Computed values

Formula; Space group; Theory; Remark; Atomic volume [A^3/atom]; experiment
Y3GeTe2; P-3m1; PET-OMAD-S (machine-learned potential); -; 27.0; -
ordered MnSi0.25Ge0.75; R3; PET-OMat-S (machine-learned potential); -; 13.2; -
NbVB; I4/mmm; rVV10+SOC; -; 12.3; -
Ba4SrCaO6; C2/m; DFT (PBEsol); -; 18.8; -
Co4In3Sn4Pb; Amm2; r2SCAN+rVV10; -; 18.2; -
Ga8Te5SeS2; Pm; PET-OMAD-S+D3(BJ) (machine-learned potential); -; 25.5; -
Ta2W2C3Si; C2/m; PET-MAD-S 1.6 (machine-learned potential); -; 12.2; -
SrMg5Se5S; Cm; DFT (PBEsol); -; 21.3; -
Ag2Se; Pnma; r2SCAN meta-GGA; -; 20.4; Ag2Se (P212121): volume 19.86 Å³/atom (290 K, diffraction)
SnPbSeTe; I-4m2; SevenNet-0 (machine-learned potential); -; 31.8; -
Sr4Ca6Pd3Ir; P1; DFT (PBEsol); -; 30.3; -
Ti2PdSiGe; Pmc21; DFT (PBEsol); -; 14.9; -
Sc2Hf3ZrZn6; I4mm; HSE06 hybrid DFT; -; 18.3; -
Sc4Ni3Sn; C2/m; r2SCAN meta-GGA; -; 17.3; -
Ga2Te3; Cc; HSE06 hybrid DFT; -; 31.9; -
In2Ga2AlAs5; I-4m2; r2SCAN meta-GGA; -; 24.9; -
TaTiSi3C5; Cm; DFT (PBEsol); -; 11.5; -
VFe2Pd4Pt2; C2/m; DFT (PBEsol); doubtful; 13.8; -
ordered Si2.5Ge0.5C2; Imm2; PET-OMat-S (machine-learned potential); -; 12.1; -
CdHg4SeS4; P1; BEEF-vdW; -; 28.4; -
Al2Si2O7; C2/m; HSE06 hybrid DFT; -; 9.7; -
Sc5Fe; P-1; HISS; -; 22.0; -
Ag3Hg2In3Te6Se2; P1; r2SCAN+D4; -; 32.4; -
ZrTa2MoC3; Cm; DFT (PBEsol); -; 12.3; -
Rb4SbAsSn2H2; Pm; HSE06 hybrid DFT; -; 33.8; -
YVGe; P4/nmm; r2SCAN meta-GGA; -; 19.4; -
Fr2Ni3Te4; Fmmm; r2SCAN meta-GGA; -; 33.1; -
LaAu2ZnGa; F222; optB88-vdW; doubtful: it relaxed to a cell whose proportions differ from the given one's by over 8%; 21.4; -
U2Ir2Sn; P4/mbm; PET-OMat-S (machine-learned potential); -; 20.9; -
SrCa2Al; P4mm; DFT (PBEsol); -; 35.0; -
Y6Zn3SiGe2; C2/m; r2SCAN meta-GGA; -; 22.2; -
perovskite NaFeF3; -; DFT (PBEsol); -; 12.0; NaFeF3 (Cmcm): volume 11.95 Å³/atom (300 K, diffraction)